First-principles data

1. Ti2Co2SnTe(201) slab (space group P-4m2), non-spin-polarized: r²SCAN+rVV10 (remark: may be polar) surface energy 2.18 J m-2
2. LiBeSb (space group F-43m), (111) surface: r²SCAN+rVV10 surface energy 0.83 J m-2
3. Nd3ON2 (space group Immm): r2SCAN meta-GGA (remark: 4f moments left out) magnetic moment per atom 0.00 μB per atom
4. chalcopyrite InGaP2 (space group I-42d): r²SCAN+rVV10 formation enthalpy -0.42 eV per atom
5. LaTaON2 (space group Pna2_1): rev-vdW-DF2 formation enthalpy -2.16 eV per atom
6. ScZr4Ru3 (space group P4/mmm): GGA-PBEsol density 8.13 g/cc, formation energy ΔE_cp relative to the most competing phases 69 meV atom⁻¹, N(E_F) 1.11 per eV per atom
7. SrRuO3 (space group Cmcm): r2SCAN meta-GGA modulus of rigidity 93 GPa, elastic modulus 235 GPa [observed: SrRuO3 (Pnma): shear modulus 60.1 GPa (sound velocities), Young's modulus 161 GPa (sound velocities)]
8. 1T-ZrSe2: optB86b-vdW magnetic moment per atom 0.00 μB per atom
9. Sc6HfZr6TaN16 (space group R-3m): r2SCAN meta-GGA bandwidth of hyperbolic dispersion 0.00 eV, chroma C* 21, lightness in CIE L*a*b* colour space 48, a* -1, b* -20, lowest principal plasma energy 3.75 eV
10. NbW3C3 (space group Pm-3m): GGA-PBEsol formation enthalpy -0.12 eV per atom
11. ZrSn2O6 (space group Cmmm): r2SCAN meta-GGA formation energy ΔE_cp relative to the most competing phases 28 meV atom⁻¹
12. Cs4Mg3Br4Cl6 (space group Cmce): r2SCAN meta-GGA theoretical band-gap energy 5.15 eV
13. ordered AuIn0.5Al0.5Te2 (space group I-4): r2SCAN meta-GGA formation enthalpy -0.32 eV per atom
14. Na4SrPd (space group Cmcm): r²SCAN, for the best-conducting or the mean polarisation lowest plasmon energy (best-conducting or mean polarization) 6.56 eV
15. Be2GeS4 (space group I-4): HSE06 hybrid DFT mean atomic volume 17.4 A^3/atom
16. Eu3Ta2O8 (space group I4_1/a): r2SCAN meta-GGA mean atomic volume 14.2 A^3/atom
17. ZnS (space group Pa-3): HSE06 hybrid DFT theoretical direct band gap 2.31 eV, density 4.38 g/cc, formation energy ΔE_cp relative to the most competing phases 157 meV atom⁻¹ [observed: ZnS (phase not stated): density 4.09 g/cm³ (300 K); ZnS (zincblende, F-43m): band gap 3.68 eV (300 K)]
18. Bi7Ga2O11 (space group Aem2): r2SCAN meta-GGA magnetic moment per atom 0.00 μB per atom
19. ordered Ge0.9Si0.1 (space group I-4), temperature: 300, mass of: Si, mass: 72.6: Boltzmann equation in r²SCAN, with Si's mass set to 72.6 share of κ_lat due to interband phonon tunnelling at 300 K (r2SCAN, Boltzmann equation, mass substitution on one element) 0.65 %, relative weight of four-phonon processes in the scattering of heat-conducting phonons at 300 K after changing the mass of one atomic species (r2SCAN Boltzmann transport) 7.0 %, κ-weighted median phonon MFP at 300 K with mass substitution on one element (Boltzmann transport, r2SCAN meta-GGA) 311.0 nm, κ_L along a at 300 K (BTE, r2SCAN, one element's mass modified) 53.54 W m⁻¹ K⁻¹, phonon thermal conductivity along the b axis at T = 300 K from r²SCAN Boltzmann transport calculations with the mass of one atomic species modified 53.54 W m⁻¹ K⁻¹, c-axis lattice thermal conductivity at 300 K from the Boltzmann transport equation in r2SCAN with the atomic mass of one element altered 51.30 W m⁻¹ K⁻¹
20. Cu9Cd3O16 (space group P-4): r²SCAN+U (remark: the magnetic order is undecided) magnetic moment per atom 0.04 μB per atom
21. 2H-MoTe2 (space group P6_3/mmc): AMSET without the carriers' screening of phonons (r²SCAN's bands fitted to HSE06's, with spin-orbit coupling) fraction of electron scattering due to polar phonons in the pure crystal at 600 K 87 %, best-to-worst-axis S²σ ratio at 600 K from AMSET, at the electron concentration that maximizes the best-axis S²σ 1.1, n-type PF_max at 600 K (AMSET, best axis) 117.2 μW/(cm K²), AMSET n-type conductivity at 600 K for n = 10¹⁹ cm⁻³ 183 S/cm, electron mobility at n = 10¹⁹ cm⁻³ and 600 K (AMSET) 114 cm²/(V s)
22. MgCo2O4 (space group Pnma): r2SCAN meta-GGA LTC in the direction of easiest heat flow at 300 K from the phonon Boltzmann equation at the r2SCAN level 25.90 W m⁻¹ K⁻¹, r2SCAN-calculated κ_ph/CLTE at T = 300 K 1.97 MW/m
23. LaNb3O6 (space group P6_3/mcm): HSE06 hybrid DFT magnetic moment per atom 0.00 μB per atom
24. LiHg2GaSe4 (space group I-42m), temperature: 300: r²SCAN+rVV10 lattice thermal conductivity κ_L in the c direction at 300 K from the phonon BTE with the r2SCAN functional 0.49 W m⁻¹ K⁻¹